First-principles data

We ran EAM (force field) on Ti2W2Co2CuAg (space group Pm) (1 + 1 superlattice) (remark: doubtful: it relaxed to a cell whose proportions differ from the given one's by over 8%) and found that its elastic Debye temperature θ<sub>D</sub> is 299.9 K.
We ran r2SCAN on NaLiSc2S4 (space group P3m1) (2 + 2 superlattice) and found that its crystal density is 2.675 g/cm3, its nearest-neighbor distance averaged over all atoms is 2.631 Å, its length of lattice vector a is 3.715 Å, its c-axis length is 25.78 Å, its mean separation ⟨d⟩ between sodium and its 6 closest neighbors is 2.861 Å and its mean separation ⟨d⟩ between lithium and its 6 closest neighbors is 2.704 Å.
When VB (space group Pnma) is calculated with TPSS (remark: doubtful: it includes the strain energy of another functional's geometry), the ΔH<sub>f</sub> is -0.89 eV per atom. Experiment gives VB (Cmcm) a formation enthalpy of -138.49 kJ/mol (298 K).
We ran PBEsol on tetragonal Co<sub>2</sub>ZrGe<sub>2</sub> (space group I4/mmm) and found that its calculated bandgap energy is 0.00 eV.
When a two-dimensional crystal of Po<sub>2</sub>Bi<sub>2</sub>S is calculated with PBEsol+D3, the E<sub>vac</sub> − E<sub>VBM</sub> is 4.92 eV.
We ran PBEsol on tetragonal CaMnO<sub>2</sub> (space group P4/mmm) (1 + 1 superlattice) (remark: not the ground state) and found that its atomic volume is 12.1 Å³/atom.
When rhombohedral PtAuAg<sub>2</sub> (space group R-3m) (1 + 1 superlattice) is calculated with r2SCAN, the crystal density is 15.12 g/cm3, the nearest-neighbor distance averaged over all atoms is 2.852 Å, the length of lattice vector a is 2.854 Å, the c-axis length is 28.38 Å, the mean separation ⟨d⟩ between gold and its 12 closest neighbors is 2.884 Å and the mean separation ⟨d⟩ between platinum and its 12 closest neighbors is 2.853 Å.
We ran r2SCAN on orthorhombic MoP (space group Pnma) and found that its atomic volume is 14.5 Å³/atom. In experiments on MoP (P-6m2), the volume is 14.35 Å³/atom (diffraction).
We ran r2SCAN on orthorhombic BaCaAg<sub>4</sub> (space group Pmmm) (1 + 1 superlattice) and found that its crystal density is 6.299 g/cm3, its nearest-neighbor distance averaged over all atoms is 2.941 Å, its length of lattice vector a is 4.056 Å, its b lattice parameter is 4.786 Å, its c-axis length is 8.269 Å and its mean separation ⟨d⟩ between barium and its 12 closest neighbors is 3.456 Å.
When rhombohedral SnGeSTe (space group R3m) is calculated with HSE06, the calculated bandgap energy is 0.66 eV.
When Hf2Zr4Pt3Rh3 (space group Pmmm) (1 + 1 superlattice) is calculated with OFR2 (remark: doubtful: it includes the strain energy of another functional's geometry), the ΔH<sub>f</sub> is -1.00 eV per atom.
We ran PBEsol on tetragonal CoNiGa<sub>2</sub> (space group P4/mmm) (1 + 1 superlattice) and found that its DOS within ~0.4 eV of E<sub>F</sub> is 0.518 states/eV per atom.
We ran RPA@r²SCAN on Cr2Rh (space group Fd-3m) and found that its ΔH<sub>f</sub> is 0.01 eV per atom.
When trigonal Ag<sub>2</sub>Au (space group P-3m1) is calculated with SCAN+rVV10 (remark: doubtful: it includes the strain energy of another functional's geometry), the ΔH<sub>f</sub> is -0.04 eV per atom.
When CaLaTe2 (space group P4/mmm) is calculated with PBEsol, the ΔH<sub>f</sub> is -1.60 eV per atom.
When rhombohedral BaAg<sub>2</sub>Ga (space group R-3m) is calculated with r2SCAN, the crystal density is 6.609 g/cm3, the nearest-neighbor distance averaged over all atoms is 2.879 Å, the length of lattice vector a is 4.627 Å, the c-axis length is 17.18 Å and the mean separation ⟨d⟩ between silver and its 6 closest neighbors is 2.785 Å.
When orthorhombic W<sub>4</sub>Ir<sub>2</sub>PtAg (space group Pmm2) is calculated with vdW-DF-C09 (remark: doubtful: it includes the strain energy of another functional's geometry), the ΔH<sub>f</sub> is -0.05 eV per atom.
We ran SevenNet-0 (machine-learned potential) on orthorhombic Zr<sub>2</sub>NbVC<sub>2</sub>N<sub>2</sub> (space group Pmm2) (1 + 1 superlattice) and found that its ΔH<sub>f</sub> is -0.94 eV per atom.
When orthorhombic MgHgCd<sub>2</sub>Se<sub>4</sub> (space group P222<sub>1</sub>) (2 + 2 superlattice) is calculated with rSCAN, the ΔH<sub>f</sub> is -0.80 eV per atom.
We ran PET-OMAD-S (machine-learned potential) on monoclinic RhLiZnGa (space group Pm) (1 + 1 superlattice) and found that its compression modulus is 106 GPa.
When orthorhombic LiLa<sub>2</sub>AuO<sub>2</sub>TeS (space group Pmm2) (1 + 1 superlattice) is calculated with PBEsol, the ΔH<sub>f</sub> is -2.19 eV per atom.
When trigonal CVMo (space group P-3m1) (2 + 2 superlattice) is calculated with PBEsol, the ΔH<sub>f</sub> is -0.35 eV per atom.
When HfSnTe4 (space group #156) (1/1 SL) is calculated with PBEsol, the crystal density is 7.317 g/cm3, the nearest-neighbor distance averaged over all atoms is 2.898 Å, the length of lattice vector a is 3.980 Å, the c-axis length is 13.36 Å, the mean separation ⟨d⟩ between tin and its 6 closest neighbors is 2.918 Å and the mean separation ⟨d⟩ between hafnium and its 6 closest neighbors is 2.879 Å.
When Sr2MgZnP2F2 (space group P-4m2) (1 + 1 superlattice) is calculated with WC, the ΔH<sub>f</sub> is -2.01 eV per atom.